First-principles data

Within PET-OMAD-S (machine-learned potential), tetragonal In2STe in P4/mmm is found to have a V/N of 26 Å^3/atom.
Within DFT-LDA, rhombohedral C5GeSi4 in R3m (external pressure of 1.5 GPa) is found to have a V/N of 10 Å^3/atom.
Within Stillinger-Weber (force field), hexagonal mercury zinc sulfide (HgZnS2) in P6_3mc is found to have a V/N of 22 Å^3/atom.
rhombohedral cadmium zinc telluride (CdZnTe2) in R-3m was studied in PET-OMat-S (machine-learned potential), where its V/N equals 26 Å^3/atom.
tetragonal TlAlBi2 intermetallic in P4/mmm was studied in DFT (PBEsol), where its V/N equals 27 Å^3/atom.
Within DFT (PBEsol), Heusler Ag2InLa (under biaxial strain of +1.5% in the (110) plane) is found to have a V/N of 23 Å^3/atom. When unstrained Ag2InLa (Fm-3m) is measured, the volume is 22.90 Å³/atom (diffraction).
Within DFT-LDA, Al4Se3Te3 in P2/m is found to have a V/N of 24 Å^3/atom.
Within DFT-LDA, cubic FeRhNi2 intermetallic in Fm-3m (remark: doubtful: a missing or small moment may come from starting with too little spin, or none) is found to have a V/N of 11 Å^3/atom.
monoclinic Al2B4N5Sb in Cm was studied in r2SCAN+rVV10 (remark: doubtful: the cells may differ in a second way, such as a distortion that only some of them made, so their differences needn't come from the stated change), where its V/N equals 10 Å^3/atom.
orthorhombic tantalum vanadium nitride (TaVN2) in Imm2 was studied in DFT (PBE), where its V/N equals 10 Å^3/atom.
tetragonal copper manganese lead telluride (Cu2MnPbTe4) in I-42m (external pressure of 4 GPa) was studied in MACE-MPA-0 (machine-learned potential), where its V/N equals 28 Å^3/atom.
Within DFT (PBE), Au3PdCu4Sn4 in Amm2 (-2.25% uniaxial strain along [100]) is found to have a V/N of 18 Å^3/atom.
Within r2SCAN meta-GGA, tetragonal potassium magnesium antimonide (KMgSb) in P4/nmm is found to have a V/N of 32 Å^3/atom. As measured, it has a volume of 31.65 Å³/atom (diffraction).
TaNbRu2 in P4mm was studied in PET-MAD-S 1.6 (machine-learned potential), where its V/N equals 16 Å^3/atom.
wurtzite GeSi in P6_3mc (under biaxial strain of -1.2% in the (11-20) plane) was studied in LAK, where its V/N equals 22 Å^3/atom.
Within DFT (PBEsol), Pb2GaVO6 in P4/mmm is found to have a V/N of 12 Å^3/atom.